Simulation summary

DFT (PBE) run on RuSi₂ (Fm-3m, #225) (remark: without LO-TO splitting) finished: highest Γ-point phonon frequency = 252 cm^-1
DFT (PBEsol) run on PtPd₂ (P-3m1, #164) finished: D_calc = 15.37 g cm⁻³, mean nearest-neighbor separation = 2.740 Å, unit-cell edge length a = 2.744 Å, cell length c = 6.757 Å, mean bond length between the Pd site and its 12 nearest neighbours = 2.747 Å
DFT (PBE) run on Lu₃Mn₉Ni₂ (Immm, #71) finished: unit-cell edge length a = 3.996 Å, unit cell dimension b = 8.897 Å, cell length c = 11.64 Å
DFT (PBEsol) run on Ni₅AuSn₂ (Amm2, #38) finished: maximum distance from Ni to its first-shell neighbors = 2.784 Å
DFT (PBEsol) run on HfWN₂ (P-6, #174), ε_biax = +2.25% in the (0001) plane, all other strains zero finished: mean density of states in a window of roughly ±0.4 eV centred on E_F = 0.170 states/eV per atom, total energy per atom referenced to zero strain = 24.62 meV/atom, mean biaxial stress (tension positive) = 14.80 GPa
DFT (LDA) run on ordered AlAs₀.₅P₀.₅ (P-4m2, #115) finished: minimum optical phonon frequency ω_min at the Γ point (imaginary modes negative) = 115.4 cm^-1, average ε_∞ = 8.936
DFT (PBEsol) run on AlB₂ (P6/mmm, #191), -1.5% equibiaxial strain in (0001) finished: mean density of states in a window of roughly ±0.2 eV centred on E_F = 0.124 states/eV per atom, total energy per atom referenced to zero strain = 8.679 meV/atom, mean biaxial stress (tension positive) = -10.84 GPa
MACE-MPA-0 (machine-learned potential) run on HfTa2MoC4 (R3m), -3% uniaxial strain along [1-100] finished: total energy per atom referenced to zero strain = 15.51 meV/atom, uniaxial tensile stress (negative in compression) = -14.73 GPa
MS2 run on Zn2AsI (P-6m2) finished: density of states at the Fermi level = 0.187 states/eV per atom, Fermi velocity averaged over the Fermi surface = 5.961 10⁵ m/s
PBE+U run on Ba₃MnGe₅O₁₄ (P321, #150) finished: maximum site-projected spin moment = 4.620 Bohr magnetons
WC run on Mn2AuZn (P4/mmm), +1.5% uniaxial strain along [110] (remark: not the ground state) finished: mean density of states in a window of roughly ±0.2 eV centred on E_F = 0.585 states/eV per atom, Fermi velocity averaged over the Fermi surface = 4.652 10⁵ m/s, near-E_F spin polarization = -43.55 %, maximum site-projected spin moment = 3.753 Bohr magnetons
PBE+D3(BJ) run on MgCuZn₄O₆ (P3m1, #156) finished: maximum site-projected spin moment = 0.318 Bohr magnetons
PET-OMAD-S (machine-learned potential) run on Ru₂Ir₂Cu₃Al₇ (P4mm, #99) finished: formation enthalpy = -0.57 eV per atom
DFT (PBE) run on L12 Pd3Fe (Pm-3m) finished: total magnetic moment per atom = 1.08 μB/atom; vs experiment: saturation moment per atom = 0.975 μB (Cu3Au type (L1_2))
vdW-DF-cx run on 3C-SiC (remark: without LO-TO splitting) finished: highest Γ-point phonon frequency = 803 cm^-1; vs experiment: highest zone-centre phonon = 797.5 cm⁻¹ (3C (zinc blende), 292 K, FTIR reflectance)
DFT (PBEsol) run on orthorhombic ZnSiN₂, 5 GPa finished: average volume per atom = 10.0 A^3/atom